DFT results

HSE06 run on TaCo (R-3m) (remark: doubtful) finished: V/N = 15.6 Å^3/atom
r2SCAN+rVV10 run on beta-PbO (#57) finished: V/N = 19.2 Å^3/atom; vs experiment: volume 19.30 Å³/atom (diffraction)
optB88-vdW run on cubic SnCo4U (#216) finished: V/N = 14.0 Å^3/atom
PET-OMat-S (machine-learned potential) run on monoclinic Ge5Si4C3 (#6) finished: V/N = 16.6 Å^3/atom
MACE-MPA-0 (machine-learned potential) run on MnIr2Al3 (P4/mmm), -2.4% biaxial strain in the (110) plane finished: V/N = 12.8 Å^3/atom
LDA run on monoclinic AlScY2N4 (#12) finished: V/N = 11.8 Å^3/atom
r²SCAN run on cubic Pd7Fe (#225), under biaxial strain of +0.75% in the (110) plane finished: V/N = 14.8 Å^3/atom
SevenNet-l3i5 (machine-learned potential) run on B2 RuTi (#221) finished: V/N = 14.7 Å^3/atom; vs experiment: volume 14.42 Å³/atom (diffraction)
HSE06 run on Na4GaI5 (C2/m) finished: V/N = 34.7 Å^3/atom
r²SCAN run on Co2Ge3Si (Aem2) finished: V/N = 13.6 Å^3/atom
GGA-PBEsol run on Cu3Ge (P63/mmc) finished: V/N = 12.3 Å^3/atom
vdW-DF2 run on rhombohedral Al2Ga5P3Sb4 (#160) finished: V/N = 28.0 Å^3/atom
r2SCAN+D3(BJ) run on orthorhombic V2WTaS8 (#25), antiferromagnetic order between adjacent (010) planes finished: V/N = 18.1 Å^3/atom
PET-OMat-S (machine-learned potential) run on tetragonal CdBaO2 (#129) finished: V/N = 18.7 Å^3/atom; vs experiment: CdBaO2 (Pnma): volume 16.86 Å³/atom (diffraction)
PET-MAD-S 1.6 (machine-learned potential) run on hexagonal Ti2Se (#194) finished: V/N = 17.4 Å^3/atom; vs experiment: Ti2Se (Pnnm): volume 16.46 Å³/atom (diffraction)
PET-OMat-S (machine-learned potential) run on trigonal Cd3Mg3S4Se2 (#156) finished: V/N = 25.8 Å^3/atom
r²SCAN run on L12 TiPd3 (Pm-3m) finished: V/N = 14.7 Å^3/atom; vs experiment: volume 13.94 Å³/atom (diffraction)
GGA-PBEsol run on Si2CN4 (Aea2), -0.5% uniaxial strain along [010] finished: V/N = 13.4 Å^3/atom
r2SCAN+D3(BJ) run on monoclinic C9H4ClN3S2 (#14) finished: V/N = 12.6 Å^3/atom
GGA-PBEsol run on Föppl-structure LiO, P63/mmc symmetry prior to optimization finished: V/N = 8.0 Å^3/atom; vs experiment: volume 8.37 Å³/atom (diffraction)
r2SCAN+rVV10 run on C12H12N2S2 (P-1), at 3 GPa finished: V/N = 8.7 Å^3/atom
GGA-PBEsol run on Cd3Zn8 (C2/m) finished: V/N = 16.5 Å^3/atom
LDA run on orthorhombic Lu2S3 (#70) finished: V/N = 22.4 Å^3/atom
r²SCAN run on NaInO2 (R-3m), -1.6% uniaxial strain along [1-100] finished: V/N = 12.3 Å^3/atom